TaNbWS6 [Cm] was studied in r2SCAN+D3(BJ)-ATM (remark: doubtful: the average over energy may be far from the value at the Fermi level itself, and can even change the other way), where its density of states within about 0.4 eV of the Fermi level equals 0.321 states/eV per atom.

Within DFT (PBE), bcc Ba is found to have a density of states within about 0.4 eV of the Fermi level of 1.493 states/eV per atom, a shear modulus (Hill average) of 5.71 GPa, a Young's modulus (Hill average) of 14.09 GPa, an elastic constant C11 of 11.85 GPa, an elastic constant C12 of 7.27 GPa and an elastic constant C44 of 10.35 GPa. In experiments on it, the shear modulus is 4.86 GPa (bcc, 298 K, annealed), the Young's modulus is 12.8 GPa (bcc, 300 K, annealed), the C11 is 12.6 GPa (single crystal), the C12 is 8 GPa (single crystal) and the C44 is 9.5 GPa (300 K, inelastic neutron scattering).

Within r2SCAN meta-GGA, Ta_W (q = 0) in TaNb2W4Al [P4/mmm, tetragonal] (32-atom simulation cell) is found to have a density of states within about 0.4 eV of the Fermi level of 0.787 states/eV per atom.

NbVN2 [Pmm2, orthorhombic] was studied in optB88-vdW (remark: doubtful: the average over energy may be far from the value at the Fermi level itself, and can even change the other way), where its density of states within about 0.4 eV of the Fermi level equals 0.197 states/eV per atom.

S_N (site 1 of 2) in TaNbN [P31m, trigonal] (sublattice concentration 1/9) was studied in DFT (PBEsol), where its density of states within about 0.4 eV of the Fermi level equals 0.462 states/eV per atom.

SnPb3Ge2Si2 [Fmm2, orthorhombic] was studied in r2SCAN+SOC, where its density of states within about 0.4 eV of the Fermi level equals 0.322 states/eV per atom.

Within DFT (PBEsol), Ta3Ge2Si4 [C222, orthorhombic] is found to have a density of states within about 0.4 eV of the Fermi level of 0.306 states/eV per atom.

Within r2SCAN+rVV10, Hg substituting for In (4-fold site) in Pt3In7 [Im-3m] (7.14% Hg) is found to have a density of states within about 0.4 eV of the Fermi level of 0.288 states/eV per atom.

Within DFT (PBEsol), ordered Hf0.25Zr0.75N [Pm-3m, cubic] is found to have a density of states within about 0.4 eV of the Fermi level of 0.330 states/eV per atom.

Ta_i (q = 0) in TaNbC [P3m1, trigonal] (27-atom simulation cell) was studied in r2SCAN meta-GGA, where its density of states within about 0.4 eV of the Fermi level equals 0.341 states/eV per atom.

Within WC, Cd substituting for Pb in Pd6ZnPb [P4/mmm] (1 in 4) is found to have a density of states within about 0.4 eV of the Fermi level of 0.848 states/eV per atom.

PtCu3Al8 [C222, orthorhombic] was studied in DFT (PBEsol), where its density of states within about 0.4 eV of the Fermi level equals 0.366 states/eV per atom.